r2SCAN+rVV10 run on cubic CeO2 finished: shear modulus (isotropic average) = 81.1 GPa, Young's modulus of a randomly oriented polycrystal = 214 GPa, ν_iso = 0.319, C11 = 370 GPa, C12 = 110 GPa, C13 = 110 GPa; vs observed: shear modulus = 82.7 GPa (cubic fluorite, ceramic, ultrasonic shear sound speed and XRD density), Young's modulus = 249 GPa (fluorite, polycrystal, 298 K), Poisson's ratio = 0.3 (fluorite, 298 K), C11 = 403 GPa (fluorite, single crystal, 298 K), C12 = 105 GPa (Brillouin scattering)
revPBE+D3 run on rutile NiF2 [P42/mnm] (remark: D3 may have made this false) finished: shear modulus (isotropic average) = 36.2 GPa, Young's modulus of a randomly oriented polycrystal = 97.5 GPa, ν_iso = 0.348, C11 = 123 GPa, C12 = 103 GPa, C13 = 81.6 GPa; vs observed: shear modulus = 45.9 GPa, Poisson's ratio = 0.331 (rutile, 300 K, Hill average from single-crystal elastic constants, ultrasonic pulse), C11 = 145 GPa (300 K, ultrasonic pulse superposition), C12 = 110.4 GPa (300 K, ultrasonic pulse superposition), C13 = 90.9 GPa (300 K, ultrasonic pulse superposition)
vdW-DF2 run on Ti2GeC MAX phase [P63/mmc] finished: shear modulus (isotropic average) = 87.3 GPa, Young's modulus of a randomly oriented polycrystal = 214 GPa, ν_iso = 0.225, C11 = 243 GPa, C12 = 69.8 GPa, C13 = 73.6 GPa
AM05 run on CeCoIn5 [P4/mmm] finished: shear modulus (isotropic average) = 46.2 GPa, Young's modulus of a randomly oriented polycrystal = 116 GPa, ν_iso = 0.254, C11 = 140 GPa, C12 = 44.2 GPa, C13 = 49.3 GPa
DFT (r2SCAN) run on zircon TbVO4 finished: shear modulus (isotropic average) = 52.7 GPa, C11 = 256 GPa, C12 = 50.1 GPa, C13 = 90.7 GPa, C33 = 326 GPa, C44 = 48.7 GPa; vs observed: C11 = 240 GPa, C12 = 55 GPa
revTPSS run on Bi12SiO20 [I23] finished: shear modulus (isotropic average) = 33.6 GPa, Young's modulus of a randomly oriented polycrystal = 85.2 GPa, ν_iso = 0.270, C11 = 127 GPa, C12 = 28.8 GPa, C13 = 28.8 GPa; vs observed: shear modulus = 33 GPa, Young's modulus = 84 GPa, Poisson's ratio = 0.28, C11 = 129.8 GPa, C12 = 30.2 GPa
rev-vdW-DF2 run on LaPdBi [No. 216] finished: shear modulus (isotropic average) = 33.2 GPa, Young's modulus of a randomly oriented polycrystal = 86.9 GPa, ν_iso = 0.307, C11 = 131 GPa, C12 = 46.9 GPa, C13 = 46.9 GPa; vs observed: Young's modulus = 83 GPa (half-Heusler, polycrystal, spark plasma sintered, PEM)
BLYP run on rhodochrosite (MnCO3) [R-3c] finished: shear modulus (isotropic average) = 38.7 GPa, Young's modulus of a randomly oriented polycrystal = 101 GPa, ν_iso = 0.310, C11 = 175 GPa, C12 = 76.7 GPa, C13 = 54.8 GPa; vs observed: C11 = 224 GPa (Brillouin scattering), C12 = 93 GPa (Brillouin scattering), C13 = 76 GPa (Brillouin scattering)
revTPSS run on Ca4LaO(BO3)3 [No. 8] finished: shear modulus (isotropic average) = 39.0 GPa, Young's modulus of a randomly oriented polycrystal = 103 GPa, ν_iso = 0.321, C11 = 150 GPa, C12 = 64.0 GPa, C13 = 78.6 GPa
DFT (LDA) run on PdCrO2 [R-3m] finished: shear modulus (isotropic average) = 63.1 GPa, Young's modulus of a randomly oriented polycrystal = 171 GPa, ν_iso = 0.355, C11 = 213 GPa, C12 = 123 GPa, C13 = 183 GPa
HSE06+D3 run on CuMnO2 [C2/m] finished: shear modulus (isotropic average) = 45.7 GPa, Young's modulus of a randomly oriented polycrystal = 123 GPa, ν_iso = 0.348, C11 = 142 GPa, C12 = 58.1 GPa, C13 = 87.5 GPa
DFT (LDA) run on Tl3AsSe3 [No. 160] finished: shear modulus (isotropic average) = 7.50 GPa, Young's modulus of a randomly oriented polycrystal = 20.8 GPa, ν_iso = 0.384, C11 = 38.8 GPa, C12 = 22.5 GPa, C13 = 27.2 GPa; vs observed: C11 = 33.9 GPa (acoustic velocity)